{"compound": "Ni2O4Zn spinel", "method": "LDA+U", "magnetization M [μB per atom]": 0.29}
{"compound": "BaSrNi3F10", "space_group": "C2/m", "method": "PBE+U", "magnetization M [μB per atom]": 0.00}
{"compound": "rutile O2V", "space_group": "P4_2/mnm", "system": "spins ferromagnetic", "method": "WC", "magnetization M [μB per atom]": 0.33}
{"compound": "Mn6SnGe", "space_group": "P4/mmm", "system": "+1% uniaxial strain along [100]", "method": "LDA", "remark": "not the ground state", "magnetization M [μB per atom]": 1.82}
{"compound": "Mn7Pd6Pt", "space_group": "P4/mmm", "method": "PW91", "magnetization M [μB per atom]": 2.21}
{"compound": "Tl4MnO4", "space_group": "P-1", "method": "r²SCAN", "magnetization M [μB per atom]": 0.00}
{"compound": "O4TiV", "space_group": "R-3m", "method": "BLYP", "magnetization M [μB per atom]": 0.17}
{"compound": "CsCl-type CoFe", "measured": "net moment = 2.42 μB/atom (at room temperature, by vibrating sample magnetometry, on an annealed powder)", "method": "LDA", "magnetization M [μB per atom]": 2.15}